Calculated properties

| Compound | Space group | System | Functional | Result | experimental value |
|---|---|---|---|---|---|
| TiPd2Hg | Fm-3m | on the lattice of TiPd2Zn | PET-OMAD-S (machine-learned potential) | lowest optical phonon at the zone centre (negative if imaginary) 153.3 cm⁻¹ | - |
| FeB4 | Pnnm | under 7.5 GPa pressure | r²SCAN | volume 6.9 Å³/atom | FeB4 (Pnnm) at ambient pressure: volume 7.28 Å³/atom (diffraction) |
| Mn3Fe3Ga2 | Amm2 | (010)-plane biaxial strain: -3% | GGA-PBEsol | volume 11.5 Å³/atom | - |
| cadmium dolomite (Cd0.5Mg0.5CO3) | - | - | GGA-PBE | theoretical band gap 3.78 eV | - |